Computed values

1. SiC (space group P3m1), -1.2% biaxial strain in the (10-10) plane: GLLB-SC calculated Eg (direct) 4.022 eV [experiment: unstrained SiC (3C, F-43m): smallest direct gap = 6.0 eV (298 K)]
2. BiNbI8 (space group C2/m): PBE+D3(BJ) cell volume per atom 38.8 Å³ per atom
3. tetragonal Ruddlesden-Popper Sr3Hf2O7: r2SCAN harmonic average of the effective mass of holes over crystal directions 1.394 m_e
4. I-AuBr: PBE+D3(BJ) calculated Eg (direct) 1.745 eV
5. rock-salt LaP (space group Fm-3m): revPBE cell volume per atom 28.3 Å³ per atom [experiment: volume = 27.34 Å³/atom (diffraction)]
6. NaLaHf2O6 (space group I-42m), +2% biaxial strain in the (110) plane: r2SCAN (remark: doubtful) total energy per atom referenced to zero strain 11.96 meV per atom
7. Ta2Se3 (space group P2_1/m): PET-MAD-S 1.6 (machine-learned potential) formation enthalpy -0.87 eV atom⁻¹
8. ordered Sn0.125Si0.875C (space group P3m1): HSE06@PBE calculated Eg (direct) 3.446 eV
9. AlAsO4 (space group P3_121), +3% biaxial strain in the (0001) plane: HSE03 calculated Eg (direct) 5.393 eV
10. Sn2ZnH6 (space group I4/mmm): PET-MAD-S 1.6 (machine-learned potential) (remark: without LO-TO splitting) highest Γ-point phonon frequency 1544 cm⁻¹
11. VReS4 (space group P-3m1), +0.5% biaxial strain in the (0001) plane: optB88-vdW magnetization M 0.10 Bohr magnetons per atom
12. Li2La2Mn3O10 (space group I4/mmm): PBE+U formation enthalpy -2.54 eV atom⁻¹
13. ordered Ta0.5Nb0.5N (space group P-6m2), +4.5% uniaxial strain along [11-20]: LDA N(E) within ~0.2 eV of EF 0.078 states/eV per atom
14. SnSO5 (space group Pnma): PBE0 calculated Eg (direct) 2.555 eV
15. HfZrS4, sheet: SCAN ionization energy 6.76 eV
16. gamma-TiCu (space group P4/nmm), at 16 GPa: PBE calculated bandgap 0.00 eV
17. Ta6Cr3Mn3C2 (space group Imm2): PBE unit-cell edge length a 8.098 Å, b-axis length 8.110 Å, lattice constant c 11.46 Å
18. TaMoS2Se2 (space group P-6m2), -2.4% biaxial strain in the (0001) plane: PBE+D3(BJ) wavenumber of the lowest-lying optical phonon at the Brillouin zone centre (negative if imaginary) 27.27 cm⁻¹
19. CdAl2HfO6 (space group P-3m1), +3% biaxial strain in the (0001) plane: PET-MAD-S 1.6 (machine-learned potential) total energy per atom referenced to zero strain 14.78 meV per atom, average of the two in-plane principal stresses (tension taken as positive) 6.765 GPa
20. ordered Ge0.4Si0.6 (space group Imm2), +1% uniaxial strain along [001], other dimensions held: r2SCAN harmonic average of the effective mass of holes over crystal directions 0.171 m_e, total energy per atom referenced to zero strain 0.937 meV per atom, uniaxial normal stress (compression negative) 1.521 GPa
21. Nb4CoSi (space group P4/mcc): LDA calculated bandgap 0.00 eV [experiment: band gap = 0 eV (a metal, no gap)]
22. ZrSnS4 (space group P2/m): r2SCAN+rVV10 (remark: doubtful: it includes the strain energy of another functional's geometry) formation enthalpy -1.16 eV atom⁻¹
23. KScHf2O6 (space group Amm2), at 5 GPa: r2SCAN distance from O to its farthest first-shell neighbor 2.218 Å, relative volume variation -3.060 %
24. δ-WN (space group P-6m2), -1.6% biaxial strain in the (0001) plane: PBEsol unit-cell edge length a 2.797 Å, lattice constant c 2.918 Å, density ρ 16.61 g/cc, mean nearest-neighbour distance 2.177 Å, minimum distance from W to its nearest neighbors 2.177 Å, distance from W to its farthest first-shell neighbor 2.177 Å [experiment: WN (hexagonal, WC type (Bh), P-6m2): a = 2.893, c = 2.826 Å (possibly oxygen-containing); unstrained WN (hexagonal, P-6m2): density = 15940 kg/m³]